DFT results

Within PBEsol, CuRh3 (Pm-3m) is found to have a calculated energy band gap of 0.00 eV.
wurtzite BP ((11-20) in-plane biaxial strain of -2.4%) was studied in HSE06, where its calculated energy band gap equals 1.20 eV. In experiments on unstrained BP (adamantine, F-43m), the band gap is 2.0 eV (300 K).
zinc-blende InP (F-43m) (-1.5% uniaxial strain along [001]) was studied in GW (G0W0@LDA), where its calculated energy band gap equals 1.22 eV. When unstrained InP (sphalerite, F-43m) is measured, the band gap is 1.35 eV (at Γ).
2H-SnS2 (P-3m1, trigonal) ((0001) in-plane biaxial strain of +1%) was studied in r2SCAN0, where its calculated energy band gap equals 2.81 eV. Experiment gives unstrained SnS2 (2H, P-3m1) a band gap of 2.2 eV (indirect).
Within LDA, tetragonal LiCdPS4 (I-4, tetragonal) is found to have a calculated energy band gap of 2.57 eV.
trigonal Ga2AlP2As (P3m1, trigonal) was studied in GW (G0W0@PBE), where its calculated energy band gap equals 2.07 eV.
cubic NaPF6 (Fm-3m, cubic) ((001) in-plane biaxial strain of +4.5%) was studied in HSE06@PBE, where its calculated energy band gap equals 9.49 eV.
Within PBEsol, trigonal GaAl2N3 (P-3m1, trigonal) is found to have a calculated energy band gap of 2.82 eV. Measurements on GaAl2N3 (alloy, P63mc) find a band gap of 4.87 eV (film, optical transmittance and reflectance).
MgAgAs-type HfNiSn was studied in HSE06, where its calculated energy band gap equals 0.49 eV. In experiments on it, the band gap is 0.49 eV (roughly, above 200 K, from the activation of conduction, on a single crystal).
rock-salt NaCl (Fm-3m, cubic) was studied in PBEsol, where its calculated energy band gap equals 4.99 eV. In the lab, it shows a band gap of 8.8 eV (cubic).
cuprite (Cu2O) (+1.5% uniaxial strain parallel to [001]) was studied in GW (G0W0@PBEsol), where its calculated energy band gap equals 1.21 eV. In experiments on unstrained Cu2O (cuprite, Pn-3m), the band gap is 2.0 eV.
Within PBEsol, cubic Ca3MgGe2 (Pn-3m, cubic) is found to have a calculated energy band gap of 0.00 eV.
zinc-blende ZnS was studied in AM05, where its calculated energy band gap equals 2.35 eV. In the lab, it shows a band gap of 3.6 eV (β, 0 K).
rhombohedral Ba2NH (R-3m, rhombohedral) ((0001) in-plane biaxial strain of -1%) was studied in HSE06@PBE, where its calculated energy band gap equals 1.98 eV.
SbGaNAs (Pmm2) was studied in AM05, where its calculated energy band gap equals 0.00 eV.
cubic SrLi (Pm-3m, cubic) was studied in PBE+SOC, where its calculated energy band gap equals 0.00 eV.
cubic BN was studied in GW (G0W0@PBE), where its calculated energy band gap equals 6.06 eV. As measured, it has a band gap of 6.1 eV (cubic, single crystal, indirect, absorption onset, reflectance and transmittance).
Within PBEsol+SOC, antifluorite Li2Te is found to have a calculated energy band gap of 2.08 eV.
Within PBE, fluorite CaF2 is found to have a calculated energy band gap of 7.20 eV. Experiment gives it a band gap of 12.0 eV (fluorite).
Within HSE06, rhombohedral AlBAs2 (R3m, rhombohedral) ((0001) in-plane biaxial strain of +0.8%) is found to have a calculated energy band gap of 1.21 eV.
Within HSE06@PBE, B1 SrSe ((001) in-plane biaxial strain of -3%) is found to have a calculated energy band gap of 2.92 eV. Measurements on unstrained SrSe (NaCl structure, Fm-3m) find a band gap of 3.81 eV (2 K, indirect, X-Gamma).
Within HSE06@PBE, rutile-type SiO2 (P = 16 GPa) is found to have a calculated energy band gap of 8.39 eV. Experiment gives SiO2 (P42/mnm) at ambient pressure an optical gap of 8.75 eV (single crystal, 290 K, optical absorption threshold).
Within PBE0@PBE, MgAl2S4 (Fd-3m) is found to have a calculated energy band gap of 4.19 eV. Measurements on MgAl2S4 (Pnma) find a band gap of 4.14 eV (single crystal, 300 K, optical energy gap).
Within r²SCAN, fluorite-type PtSn2 is found to have a calculated energy band gap of 0.00 eV.
Within LAK, KTaO3 (Pm-3m) (at 5 GPa) is found to have a calculated energy band gap of 2.87 eV. In experiments on KTaO3 (Pm-3m) at ambient pressure, the band gap is 3.6 eV (powder, diffuse reflectance absorption spectroscopy).
tetragonal ordered In0.5Ga0.5N (P-4m2, tetragonal) (+2.4% uniaxial strain parallel to [001]) was studied in GW (G0W0@PBE), where its calculated energy band gap equals 0.83 eV. Experimentally, In0.5Ga0.5N (alloy, wurtzite, P63mc) has a band gap of 1.75 eV (film, 295 K, optical absorption).
3R-WSe2 was studied in HSE06@PBE, where its calculated energy band gap equals 1.42 eV. When WSe2 (phase not stated) is measured, the band gap is 1.2 eV (multilayer, approximate).
Within HSE06, trigonal ordered Ga0.5Al0.5As (P3m1, trigonal) (P = 2 GPa) is found to have a calculated energy band gap of 1.72 eV.
orthorhombic ordered Ga0.5In0.5Sb (C222, orthorhombic) was studied in PBE, where its calculated energy band gap equals 0.00 eV. As measured, Ga0.5In0.5Sb (alloy, F-43m) has a band gap of 0.43 eV.
cubic BAs (P = 3 GPa) was studied in GW (G0W0@PBEsol), where its calculated energy band gap equals 1.74 eV. When BAs (cubic (zinc blende), F-43m) at ambient pressure is measured, the band gap is 1.82 eV (single crystal, 300 K, UV-visible absorption).
β-HgS was studied in PBE0, where its calculated energy band gap equals 0.68 eV. Experiment gives HgS (F-43m) an optical gap of 0.54 eV (film, absorption edge from transmission and reflection).
greenockite (CdS) (P = 4.5 GPa) was studied in HSE06@PBE, where its calculated energy band gap equals 2.28 eV. Experimentally, CdS (P63mc) at ambient pressure has a band gap of 2.42 eV.